With r²SCAN + spin-orbit coupling, we obtain for hole-type charge carriers in cubic ordered CdTe0.875Se0.125 (F-43m) (remark: The undoped crystal's own electrons and holes change the coefficient by 10 μV/K or more up to 10¹⁸ per cm³ at 900 K, and the second set's often at heavier doping and lower temperature too. Those values hang on the gap, and on giving electrons and holes the same relaxation time. r2SCAN usually makes a gap too narrow. HSE06 gives these bands a gap of 1.12 eV) a S at carrier concentration 1e+18 cm⁻³ and T = 900 K of 476 μV K⁻¹, a S at carrier concentration 1e+19 cm⁻³ and T = 900 K of 426 μV K⁻¹, a S at carrier concentration 1e+20 cm⁻³ and T = 900 K of 236 μV K⁻¹ and a S at carrier concentration 1e+21 cm⁻³ and T = 900 K of 81 μV K⁻¹.
Calculations on hole-type charge carriers in hexagonal ScInO3 (P63/mmc) with r²SCAN + spin-orbit coupling yield a S at carrier concentration 1e+18 cm⁻³ and T = 600 K of 851 μV K⁻¹, a S at carrier concentration 1e+19 cm⁻³ and T = 600 K of 653 μV K⁻¹, a S at carrier concentration 1e+20 cm⁻³ and T = 600 K of 455 μV K⁻¹ and a S at carrier concentration 1e+21 cm⁻³ and T = 600 K of 259 μV K⁻¹.
With DFT (r2SCAN), we obtain for hexagonal BaAg2 (P6/mmm) a Ba root mean square displacement (1D RMSD) at 298 K of 0.124 angstrom and an Ag root mean square displacement (1D RMSD) at 298 K of 0.137 angstrom.
With r²SCAN+rVV10, we obtain for ZnTe (P63mc) (remark: without LO-TO splitting) a highest optical phonon frequency at Γ of 206 1/cm. When ZnTe (zinc blende, F-43m) is measured, the highest zone-centre phonon is 177 cm⁻¹ (single crystal, 300 K, off-resonance Raman).